Computed values

alpha-Li2O
functional: r2SCAN+rVV10
volume per atom: 8.0 Å³/atom
experiment: volume = 8.23 Å³/atom (diffraction)

orthorhombic HfZn16 (space group Cmcm, no. 63)
functional: r²SCAN
volume per atom: 14.8 Å³/atom

pyrochlore Ca2O7Sb2
functional: r²SCAN
volume per atom: 12.6 Å³/atom
experiment: volume = 12.27 Å³/atom (diffraction)

monoclinic C6LaTh2 (space group C2/c, no. 15)
functional: r²SCAN
volume per atom: 16.2 Å³/atom

NbVO5 (space group P4/nmm)
functional: r²SCAN
volume per atom: 13.3 Å³/atom

NiV2O4 (space group Imma)
functional: r²SCAN
volume per atom: 10.3 Å³/atom

orthorhombic Ca2O5Sc2 (space group Cmcm, no. 63)
functional: PBE0
volume per atom: 12.4 Å³/atom

rhombohedral HgS8W4 (space group R-3m, no. 166)
functional: r²SCAN
volume per atom: 19.8 Å³/atom

trigonal Ba2GaO6Ta (space group P-3m1, no. 164)
functional: r²SCAN
volume per atom: 13.6 Å³/atom

tetragonal BaCd2N4W (space group I-42m, no. 121)
functional: r²SCAN
volume per atom: 16.4 Å³/atom

InSe (space group C2/m)
functional: r2SCAN+rVV10
volume per atom: 29.2 Å³/atom

monoclinic B6MgTi2 (space group C2/m, no. 12)
functional: GGA-PBEsol
volume per atom: 8.7 Å³/atom

orthorhombic B8PtTa7 (space group Pmmn, no. 59)
functional: r²SCAN
volume per atom: 11.1 Å³/atom

monoclinic BHfIn (space group C2/m, no. 12), without spin polarization
functional: r²SCAN
volume per atom: 16.2 Å³/atom

wurtzite ZnS (space group P63mc)
functional: r2SCANh
volume per atom: 19.6 Å³/atom
experiment: volume = 19.81 Å³/atom (diffraction)

triclinic AuGe15Ta48 (space group P1, no. 1)
functional: r²SCAN
volume per atom: 17.3 Å³/atom